Simulation summary

Calculations on ReO3-type scandium trifluoride with revPBE yield a static dielectric constant of 9.4.

In the lab, MgV2O6 (C2/m) shows a = 9.28, b = 3.501, c = 6.731 Å (powder, X-ray diffraction, on the paper's own axes). Calculations on brannerite-type MgV2O6 (space group C2/m) with vdW-DF3-opt2 yield a lattice constant a of 9.319 Å, a lattice constant b of 3.465 Å, a lattice constant c of 6.723 Å and a cell angle β of 113.02 degrees.